As measured, unstrained MgTe (P63mc) has a volume of 33.00 Å³/atom (diffraction). Calculations on B8 MgTe (+1.5% biaxial strain in the (0001) plane) with DFT-r2SCAN yield an atomic volume of 26.9 Å^3/atom.
Calculations on Cs2CaCdSb2 (P-4m2) with PET-OMAD-S (machine-learned potential) yield an atomic volume of 37.7 Å^3/atom.